Calculated properties

Task: estimate the r²SCAN result for IrPd2Al2 (Cmmm).
Answer: volume 14.4 Å³ per atom

Q: What does r²SCAN give for HfAuAl2 (P4/mmm, tetragonal)?
A: The volume is 17.0 Å³ per atom.

Q: What does r²SCAN give for Mg2Pd3Al (P-3m1)?
A: The volume is 15.1 Å³ per atom.

Q: What does r2SCAN+rVV10 give for RbMg2Cl5 (Cmcm, orthorhombic)?
A: The volume is 24.0 Å³ per atom.

Task: estimate the r2SCAN+U result for Sr3LaCu4O8 (Pmc21).
Answer: volume 13.9 Å³ per atom

Q: What does r²SCAN give for Sr2Pt7O18 (P-1, triclinic)?
A: The volume is 11.7 Å³ per atom.

Task: estimate the r²SCAN result for RhPd2In3 (P4/mmm, tetragonal).
Answer: volume 17.1 Å³ per atom

Task: estimate the r2SCAN+rVV10 result for Ti2SbTe2 (R-3m).
Answer: volume 25.3 Å³ per atom

Q: What does r²SCAN give for Ag2RhIn (P4/mmm)?
A: The volume is 16.9 Å³ per atom.

Q: What does r2SCAN+rVV10 give for BaCu2SiTe4 (I222)?
A: The volume is 30.6 Å³ per atom.

Task: estimate the r²SCAN result for Sc2MnSi2 (C2/m, monoclinic).
Answer: volume 17.2 Å³ per atom

Task: estimate the r²SCAN result for CaInF6 (Fm-3m).
Answer: volume 20.1 Å³ per atom

Task: estimate the r²SCAN result for Ti2NiZn (P4/mmm, tetragonal).
Answer: volume 14.5 Å³ per atom

Task: estimate the r2SCAN+rVV10 result for Ba2AlSbTe5 (Pnma).
Answer: volume 36.2 Å³ per atom

Q: What does r2SCAN+rVV10 give for C10H6N8 (P21/c, monoclinic)?
A: The volume is 10.0 Å³ per atom.
In experiments on C10H6N8 (P21/c), the volume is 10.29 Å³/atom (150 K, diffraction).

Task: estimate the r²SCAN result for Sr6RhCu (P-31c, trigonal).
Answer: volume 42.8 Å³ per atom